Computed values

CsCuThTe3 (space group Cmcm), (010) surface by r2SCAN+rVV10 → ionization energy 2.7 eV
Ga4AlN5 (space group I-4m2) by HSE06 → computed minimum vertical gap between the valence and conduction bands 3.21 eV, computed fundamental gap including spin–orbit effects 3.20 eV; vs experimental value: Al0.2Ga0.8N (alloy, P63mc): optical gap 3.88 eV (film, 298 K, n-type, on sapphire, transmission cut-off near 320 nm, optical transmission); Al0.2Ga0.8N (alloy, wurtzite, P63mc): band gap 3.88 eV (film, 295 K, optical transmission)
ErAl3Ge3 (space group R-3) by r2SCAN → heat of formation -0.3 eV per atom
perovskite-type CeRh3B, (100) surface plane by r2SCAN → r2SCAN molecular adsorption energy of N2 -1.18 eV